{"formula": "TiVCo2As2", "sg": "P-4m2, No. 115", "xc": "DFT (r2SCAN)", "density [g/cc]": 7.16, "cohesive energy [eV atom⁻¹]": 4.70, "DOS at EF [per eV per atom]": 0.301}
{"formula": "NaCl-type LaS", "xc": "r2SCAN+rVV10", "density [g/cc]": 5.63, "energy above the convex hull of competing phases [meV/atom]": -146, "cohesive energy [eV atom⁻¹]": 6.12, "DOS at EF [per eV per atom]": 0.57, "experiment": "density 5.61 g/cm³ (cubic, 298 K), cohesive energy 281.16 kcal/mol, or 6.0961 eV per atom"}
{"formula": "Pt3CuB", "sg": "P3m1, No. 156", "xc": "DFT (r2SCAN)", "density [g/cc]": 16.70, "energy above the convex hull of competing phases [meV/atom]": 96, "cohesive energy [eV atom⁻¹]": 5.57, "DOS at EF [per eV per atom]": 0.50}
{"formula": "Na2Ca3S4", "sg": "R-3m, No. 166", "xc": "hybrid DFT (HSE06)", "calculated smallest direct band-gap energy Eg,dir [eV]": 4.27}
{"formula": "Al9Ga27N36:Hg", "xc": "VASP (PBE)", "level position in the gap, Et − E_VBM [eV]": 0.6501, "capture barrier for holes [eV]": 0.472, "temperature of the DLTS peak [K]": 368, "optical emission energy Eem [eV]": 3.02}
{"formula": "ScPS", "sg": "Pnma, No. 62", "xc": "HSE06 with spin-orbit coupling", "calculated VBM–CBM gap [eV]": 0.00}
{"formula": "B2 CoAl", "xc": "DFT-PBE", "volume per atom [Å3/atom]": 11.6}
{"formula": "ThNiPN", "sg": "P4/nmm, No. 129", "xc": "DFT (r2SCAN)", "volume per atom [Å3/atom]": 16.4}
{"formula": "ThSb2", "sg": "P4/nmm", "case": "(001) surface", "xc": "r2SCAN+rVV10", "vacuum work function [eV]": 5.00}
{"formula": "MgO: MgO with 2 B, 1 C and 2 O added, and 2 Mg removed, structure 9f3be7", "xc": "Our DFT code (PBEsol)", "E_rel (start = 0) [eV]": 0.99}
{"formula": "Na3BaLaO4", "sg": "Cm, No. 8", "xc": "DFT (r2SCAN)", "density [g/cc]": 4.33, "energy above the convex hull of competing phases [meV/atom]": 33, "cohesive energy [eV atom⁻¹]": 4.61}
{"formula": "Ba3Y2O5Se", "sg": "P4/mmm, No. 123", "xc": "DFT (r2SCAN)", "magnetic moment per atom [Bohr magnetons per atom]": 0.00}
{"formula": "MgPd3B", "sg": "Pm-3m", "xc": "DFT (r2SCAN)", "volume per atom [Å3/atom]": 14.4}
{"formula": "CaAuSi (121)", "sg": "Imm2, No. 44", "xc": "DFT (r2SCAN)", "γ_surf [J m-2]": 0.87}
{"formula": "Ag3TaS4", "sg": "P-43m, No. 215", "xc": "DFT (r2SCAN)", "volume per atom [Å3/atom]": 23.6}
{"formula": "La3Cu2Si4", "sg": "P-62m", "xc": "DFT (r2SCAN)", "density [g/cc]": 5.64, "energy above the convex hull of competing phases [meV/atom]": -6, "cohesive energy [eV atom⁻¹]": 5.02, "DOS at EF [per eV per atom]": 0.35}
{"formula": "Lu5ScGa10O24", "sg": "I-4c2, No. 120", "xc": "hybrid DFT (HSE06)", "calculated VBM–CBM gap [eV]": 5.25}
{"formula": "CoSi2 on Si, type B, doped to 3 × 10²⁰ cm⁻³", "xc": "PBEsol interface lineup with HSE06 bulk band edges including spin-orbit coupling", "Schottky barrier to the conduction band [eV]": 0.670}
{"formula": "Ga displaced from its lattice site in GaSb at +2% strain", "xc": "VASP (LDA)", "activation energy Ea for return to the lattice site [eV]": 0.415, "relaxation volume of the pair [Å^3]": -3.11}
{"formula": "ATS-type BPO4 at 470 K and 2 bar", "case": "SF6 alone", "xc": "Our DFT code (PBE-D4)", "barrier for diffusion through the framework [RT]": 0.263}
{"formula": "TiNiPt2", "sg": "I4/mmm, No. 139", "xc": "DFT (r2SCAN)", "calculated VBM–CBM gap [eV]": 0.00}
{"formula": "cubic perovskite BaZrO3", "xc": "DFT (r2SCAN)", "density [g/cc]": 6.18, "energy above the convex hull of competing phases [meV/atom]": -52, "cohesive energy [eV atom⁻¹]": 6.85, "experiment": "density 6.26 g/cm³ (cubic, theoretical (X-ray) density)"}
{"formula": "Li2HfO3", "sg": "C2/c", "xc": "hybrid DFT (HSE06)", "volume per atom [Å3/atom]": 10.0}
{"formula": "MgZnO2", "sg": "I4_1/amd, No. 141", "xc": "DFT (r2SCAN)", "density [g/cc]": 5.31, "energy above the convex hull of competing phases [meV/atom]": 46, "cohesive energy [eV atom⁻¹]": 4.47}
{"formula": "Ti(HPO3)2", "sg": "P-3m1", "xc": "r2SCAN+rVV10", "volume per atom [Å3/atom]": 11.3}
{"formula": "Cs2NaCaF5", "sg": "Imma, No. 74", "xc": "DFT (r2SCAN)", "E_form [eV atom⁻¹]": -3.32}
{"formula": "LaRh2As2", "sg": "P4/nmm", "xc": "r2SCAN+rVV10", "remark": "the magnetic order is undecided", "largest site-resolved magnetic moment [μB]": 0.33, "magnetization [T]": 0.00, "modulus of the electron spin polarization P(EF) [%]": 0.0, "energy of the lowest non-ferromagnetic order relative to the ferromagnetic state [meV per magnetic atom]": -1}
{"formula": "LuZrPd2", "sg": "P4/nmm, No. 129", "xc": "DFT (r2SCAN)", "density [g/cc]": 10.27, "energy above the convex hull of competing phases [meV/atom]": 25, "cohesive energy [eV atom⁻¹]": 5.34, "DOS at EF [per eV per atom]": 0.52}
{"formula": "K2PtF6", "sg": "P-3m1", "xc": "r2SCAN+rVV10", "E_form [eV atom⁻¹]": -2.41, "experiment": "formation enthalpy -2055 kJ/mol (at 298 K, by solution calorimetry)"}
{"formula": "Na3GaF6", "sg": "R3, No. 146", "xc": "DFT (r2SCAN)", "magnetic moment per atom [Bohr magnetons per atom]": 0.00}
{"formula": "C15 ScIr2", "xc": "DFT-PBE", "density [g/cc]": 14.06, "energy above the convex hull of competing phases [meV/atom]": -5, "cohesive energy [eV atom⁻¹]": 7.01, "DOS at EF [per eV per atom]": 0.66}
{"formula": "SrMo2N3", "sg": "Cmmm, No. 65", "xc": "r2SCAN+rVV10", "volume per atom [Å3/atom]": 13.7}